Simulation summary

TiNb2Ru4Al (#166), ε_biax = +2% in the (0001) plane, all other strains zero by r2SCAN -> calculated band gap 0.00 eV
Hf2PdAs4 (P-4m2) by r2SCAN -> density of states within about 0.2 eV of the Fermi level 0.342 states/eV per atom
BaGa4O7 (#31), biaxial ε∥ = -1%, (001) plane by r2SCAN -> calculated smallest direct gap 3.396 eV
Bi2RuAlO6 (#148), ε_biax = +1.5% in the (0001) plane, all other strains zero by r2SCAN -> net magnetic moment 0.10 μB/atom
Ti3Co2NiSi3 (#38) by MACE-MPA-0 (machine-learned potential) (remark: without LO-TO splitting) -> highest zone-center phonon frequency 407 cm-1
AgZnGaS3 (#8), ε_biax = +2% in the (001) plane, all other strains zero by LDA (remark: doubtful) -> hole mass (harmonic mean over directions) 1.173 m_e
Ta3W2Mo3 (#47), biaxial ε∥ = -1%, (001) plane by EAM (force field) -> energy relative to the unstrained cell 3.894 meV/atom, mean in-plane stress, positive in tension -3.796 GPa
Ni2AuBi (F-43m) by PBEsol -> density of states within about 0.2 eV of the Fermi level 0.832 states/eV per atom, mean Fermi velocity 3.642 10⁵ m/s
SrAuPb2Ge (#107) by PET-OMAD-S (machine-learned potential) -> volume 27.1 Å³/atom
Mg2Cu (#123) by LDA -> volume 18.7 Å³/atom; vs measured: Mg2Cu (Fddd): volume 18.22 Å³/atom (diffraction)
Li2BaCrO4 (#121) by r2SCAN -> bulk modulus 84 GPa
CrS2 (P-3m1) by HSE06 -> net magnetic moment 0.72 μB/atom
Hf3Pt2NiAl3 (#189) by MS-PBEl -> volume 16.7 Å³/atom
K4Na2SbBi (#187) by PBEsol -> shear modulus (Hill average) 9.66 GPa, Young's modulus (Hill average) 23.77 GPa, elastic constant C11 31.18 GPa, elastic constant C12 9.33 GPa, elastic constant C13 6.19 GPa
MnRh2WO8 (#65), biaxial ε∥ = -1.2%, (100) plane by PBEsol+DMFT -> largest lasting moment of a d shell in the paramagnet 2.984 μB, largest instantaneous moment of a d shell 3.158 μB
FeCo2Pd (P4/mmm) by vdW-DF-cx (remark: doubtful: it includes the strain energy of another functional's geometry) -> formation energy 0.05 eV/atom
Mg2Zn4S5Te (#143) by r2SCAN -> volume 21.9 Å³/atom
Ca2Au4GaGe3 (#115), at 4 gigapascals by r2SCAN -> lattice constant a 4.245 Å, lattice constant c 10.83 Å, density 9.832 g/cm³, mean distance to the nearest neighbour 2.660 Å, shortest distance from Au to its first shell of neighbours 2.454 Å, longest distance from Au to its first shell of neighbours 2.590 Å
Mn2Fe5In (#139), in the Mn2Fe5Al lattice by optB88-vdW -> net magnetic moment 1.17 μB/atom
Ba2PtCuAl4 (Amm2) by HSE06 -> density of states within about 0.2 eV of the Fermi level 0.403 states/eV per atom
Au2AlGaSe4 (#82) by LDA (remark: doubtful: it includes the strain energy of another functional's geometry) -> formation energy -0.28 eV/atom
Mg3HfCo8 (#156) by HSE06 -> net magnetic moment 1.09 μB/atom
Ag5Al3 (P3m1) by HSE06 -> calculated band gap 0.00 eV
Zr6MnAu (#47) by PBEsol -> density of states within about 0.4 eV of the Fermi level 1.028 states/eV per atom, energy relative to the I4/mmm order -37.71 meV/atom